When the (10-11) face of Rh3Sn2Ge (P-6) is calculated with r²SCAN, the surface energy per unit area is 1.42 J m-2.

When the (100) face of KCuO2 (Pmmm) is calculated with r²SCAN, the surface energy per unit area is 0.26 J m-2.

When RbFeO2 (P2_12_12_1) is calculated with r2SCAN+U, the largest local moment is 3.67 μ_B, the μ_0M is 0.00 T and the energy change from FM to the most stable non-FM ordering is -327 meV per magnetic atom. As measured, RbFeO2 (Pbca) has an ordered moment of 3.925 μB (for Fe, neutron powder diffraction).

We ran Meep, on r2SCAN on Hf5Al3N (P6_3/mcm) and found that its polarization extinction ratio (PER) of the wire grid at 365 nm is 26.7 dB and its wire-grid transmission for the passed polarisation at 365 nm is 65 %.

We ran r²SCAN on the (011) face of SiO2 (Immm) (remark: may be polar) and found that its surface energy per unit area is 0.77 J m-2. When SiO2 (amorphous, fused silica) is measured, the mean surface energy is 0.3 J/m² (approximate, solid-vapour).

When the (15-1) surface of Zr10Ir9AuGe2Sb8 (Cm) is calculated with r2SCAN+rVV10 (remark: may be polar), the surface energy per unit area is 1.97 J m-2.

We ran DD-RSH-CAM on MgTiN2 (I-42d) and found that its calculated DD-RSH-CAM minimum direct gap minus fundamental gap is 0.52 eV.

We ran r²SCAN on Ba4IrIn (C2/c) and found that its mass density is 5.97 g/cm3, its formation energy ΔE_cp relative to the most competing phases is 42 meV/atom, its E_coh is 3.25 eV/atom and its total density of states (TDOS) at E_F is 0.48 per eV per atom.

When ScTiNbB6 (P6_3/mmc) is calculated with r²SCAN, the mean atomic volume is 9.2 Å^3/atom.

When (NO2)BiF6 (Cmmm) is calculated with the Bethe-Salpeter equation for an X-ray absorption spectrum (on r2SCAN's bands), the X-ray absorption cross section at the first maximum of the oxygen K edge from the Bethe–Salpeter equation is 7.66 Mb.

We ran HSE on ZnSb2 (P2_1/c) and found that its calculated direct gap E_g^dir is 0.91 eV.

When AgAuInAlTe4 (I-4) (temperature: 300, mass of: Al, mass: 69.7) is calculated with Boltzmann equation in r2SCAN+rVV10, with Al's mass set to 69.7, the mean relative phonon linewidth at 300 K (BTE, r2SCAN, one element's mass changed) is 9.87 %.